Calculated properties

Within PBE, N7 Nb4 Ta3 in I4/mmm (biaxial ε∥ = -2%, (001) plane) is found to have an a-axis length of 3.047 Å, a c-axis length of 31.80 Å, a D_calc of 11.39 g/cc, a mean distance to the closest neighbouring atom of 2.168 Å, a shortest center-to-vertex distance in the Nb coordination polyhedron of 2.172 Å and a maximum distance from Nb to its first-shell neighbors of 2.404 Å. Within PBE+U, Ga3 Li3 O8 V1 in C2/m is found to have an a-axis length of 10.18 Å, a b-axis lattice constant of 5.953 Å, a c-axis length of 6.029 Å and a lattice angle β of the conventional cell of 125.3 °. monoclinic SrC2 (-1% strain applied along the [001] axis) was studied in PBE, where its a-axis length equals 7.081 Å, its b-axis lattice constant equals 4.467 Å, its c-axis length equals 7.815 Å, its D_calc equals 3.159 g/cc, its mean distance to the closest neighbouring atom equals 1.762 Å and its shortest center-to-vertex distance in the Sr coordination polyhedron equals 2.764 Å. Measurements on SrC2 (C2/c) find a = 7.045, b = 4.468, c = 7.684 Å (powder X-ray diffraction, on the paper's own axes). Measurements on unstrained SrC2 (tetragonal, I4/mmm) find a density of 3.2 g/cm³. Within PBE, FeZnPBr in Pm (+1.6% biaxial strain in the (100) plane) is found to have an a-axis length of 6.874 Å, a b-axis lattice constant of 3.506 Å, a c-axis length of 7.245 Å, a D_calc of 5.058 g/cc, a mean distance to the closest neighbouring atom of 2.454 Å and a shortest center-to-vertex distance in the P coordination polyhedron of 2.298 Å. Within PBEsol, Hf1 Mo1 N2 in P-6m2 (biaxial ε∥ = +2%, (0001) plane) is found to have an a-axis length of 3.035 Å, a c-axis length of 5.425 Å, a D_calc of 11.61 g/cc, a mean distance to the closest neighbouring atom of 2.198 Å, a shortest center-to-vertex distance in the Mo coordination polyhedron of 2.179 Å and a maximum distance from Mo to its first-shell neighbors of 2.179 Å. Cd1 I1 Mn1 P1 in Cm (biaxial ε∥ = -2%, (001) plane) was studied in PBEsol (remark: doubtful), where its a-axis length equals 6.490 Å, its c-axis length equals 7.952 Å, its mean distance to the closest neighbouring atom equals 2.497 Å, its shortest center-to-vertex distance in the P coordination polyhedron equals 2.333 Å, its maximum distance from P to its first-shell neighbors equals 2.655 Å and its ε⊥ (normal to the (001) plane) equals 1.664 %. Within r2SCAN, K3Sb2Cl9 in P321 is found to have an a-axis length of 7.524 Å, a c-axis length of 9.213 Å, a D_calc of 2.499 g/cc, a mean distance to the closest neighbouring atom of 2.726 Å, a shortest center-to-vertex distance in the K coordination polyhedron of 3.081 Å and a maximum distance from K to its first-shell neighbors of 3.492 Å. N5 Nb3 V2 in Amm2 was studied in PBEsol, where its a-axis length equals 2.772 Å, its b-axis lattice constant equals 14.27 Å, its c-axis length equals 4.939 Å, its D_calc equals 7.660 g/cc, its mean distance to the closest neighbouring atom equals 2.132 Å and its shortest center-to-vertex distance in the Nb coordination polyhedron equals 2.175 Å. Within PBE+D3(BJ), Mo4SSe7 in P3m1 (-0.5% biaxial strain in the (0001) plane) is found to have an a-axis length of 3.245 Å, a c-axis length of 25.34 Å, a D_calc of 6.962 g/cc, a mean distance to the closest neighbouring atom of 2.504 Å, a shortest center-to-vertex distance in the Mo coordination polyhedron of 2.412 Å and a maximum distance from Mo to its first-shell neighbors of 2.530 Å. HgPbO3 in R32 (+1% biaxial strain in the (0001) plane) was studied in r2SCAN, where its a-axis length equals 5.900 Å, its c-axis length equals 14.69 Å, its D_calc equals 10.25 g/cc, its mean distance to the closest neighbouring atom equals 2.221 Å, its shortest center-to-vertex distance in the Hg coordination polyhedron equals 2.271 Å and its maximum distance from Hg to its first-shell neighbors equals 2.271 Å. Within PBE+U, F11 Hf2 K1 Mn1 in P-1 is found to have an a-axis length of 5.841 Å, a b-axis lattice constant of 5.895 Å and a c-axis length of 7.786 Å. Within PBE, O2 Si1 in P212121 (biaxial ε∥ = -1.5%, (100) plane) is found to have an a-axis length of 7.071 Å, a b-axis lattice constant of 7.079 Å, a c-axis length of 7.080 Å, a D_calc of 2.252 g/cc, a mean distance to the closest neighbouring atom of 1.626 Å and a shortest center-to-vertex distance in the O coordination polyhedron of 1.626 Å. As measured, O2 Si1 (P212121) has a = 7.09, b = 7.22, c = 7.3 Å (diffraction, on the paper's own axes). As measured, unstrained O2 Si1 (β-tridymite, P212121) has a density of 2.239 g/cm³ (428 K). Bi1 Ni2 Y5 in I4/mcm (biaxial ε∥ = +2.4%, (001) plane) was studied in PBEsol, where its a-axis length equals 7.781 Å, its c-axis length equals 12.94 Å, its D_calc equals 6.534 g/cc, its mean distance to the closest neighbouring atom equals 2.906 Å, its shortest center-to-vertex distance in the Ni coordination polyhedron equals 2.827 Å and its maximum distance from Ni to its first-shell neighbors equals 3.052 Å. Cr1 La4 Li1 O8 in Cmmm was studied in PBE+U, where its a-axis length equals 5.471 Å, its b-axis lattice constant equals 12.59 Å and its c-axis length equals 5.465 Å. Ba2 O6 Sn1 Ti1 in P4/mmm was studied in PBE, where its a-axis length equals 4.119 Å, its c-axis length equals 8.197 Å, its D_calc equals 6.414 g/cc, its mean distance to the closest neighbouring atom equals 2.192 Å, its shortest center-to-vertex distance in the Ba coordination polyhedron equals 2.860 Å and its maximum distance from Ba to its first-shell neighbors equals 2.951 Å. cubic ZrO2 in Fm-3m (at 7.5 GPa) was studied in PBE, where its a-axis length equals 5.068 Å, its D_calc equals 6.289 g/cc, its mean distance to the closest neighbouring atom equals 2.194 Å, its shortest center-to-vertex distance in the O coordination polyhedron equals 2.194 Å, its maximum distance from O to its first-shell neighbors equals 2.194 Å and its relative change in volume ΔV/V0 equals -2.941 %. Experiment gives ZrO2 (cubic, Fm-3m) at ambient pressure a density of 5.89 g/cm³ (single crystal, synthetic gem cubic zirconia). Experiment gives ZrO2 (fluorite, Fm-3m) at ambient pressure a = 5.07 Å.